Calculated properties

formula	space group	method	volume per atom [Å³ per atom]	experiment
VNa<sub>3</sub>Se<sub>4</sub>	P-43m	r2SCAN+rVV10	42.9	-
Sn<sub>2</sub>RhBa<sub>2</sub>	C2/m	r2SCAN	32.0	-
La<sub>5</sub>Si<sub>2</sub>Te<sub>2</sub>	Cmce	r2SCAN+rVV10	29.9	-
Co3Ni2	P4/mmm	r2SCAN	10.7	-
AlAcSeO<sub>6</sub>	P312	r2SCAN	12.6	-
CuLi<sub>2</sub>I<sub>3</sub>	Cc	r2SCAN+rVV10	30.0	-
NaCl-type BiTb	-	r2SCAN+rVV10	31.1	volume = 30.96 Å³/atom (diffraction)
C10H13ClN4O	Cc	r2SCAN+rVV10	8.9	-
Sn<sub>2</sub>LaCa	Amm2	r2SCAN	31.2	-
Ga<sub>3</sub>InSc<sub>4</sub>	Pmm2	r2SCAN	21.0	-
Pt<sub>2</sub>NiFe	P4/mmm	r2SCAN	13.5	-
Co<sub>2</sub>PaCeP<sub>2</sub>	P-3m1	r2SCAN	17.0	-
Al<sub>9</sub>Ru<sub>5</sub>Y<sub>2</sub>	I4/mmm	r2SCAN	15.7	-
TiTa3Mo4	P4/mmm	r2SCAN	16.4	-
PuSi<sub>2</sub>	P6/mmm	r2SCAN	18.8	PuSi2 (I41/amd): volume = 17.99 Å³/atom (diffraction)
Sn<sub>3</sub>InAu<sub>4</sub>La<sub>2</sub>	P-4m2	r2SCAN	24.3	-
K3Pm2AcSe6	C2/m	r2SCAN+rVV10	31.4	-
InNi<sub>3</sub>	I4/mmm	r2SCAN	12.6	-
CoSn<sub>2</sub>V<sub>3</sub>P<sub>6</sub>O<sub>24</sub>	P1	r2SCAN+U	12.7	-
Ga<sub>4</sub>Cu<sub>3</sub>PdCa<sub>2</sub>	P-4m2	r2SCAN	17.7	-
PdMg<sub>7</sub>	R-3m	r2SCAN	20.1	-
CeTlRb<sub>2</sub>Cl<sub>6</sub>	P2<sub>1</sub>/c	r2SCAN+U	35.0	-
Mn<sub>12</sub>Ge<sub>4</sub>N<sub>3</sub>	P4/m	r2SCAN	13.2	-
Ga<sub>2</sub>Mo<sub>3</sub>NbC<sub>2</sub>	P3m1	r2SCAN	13.5	-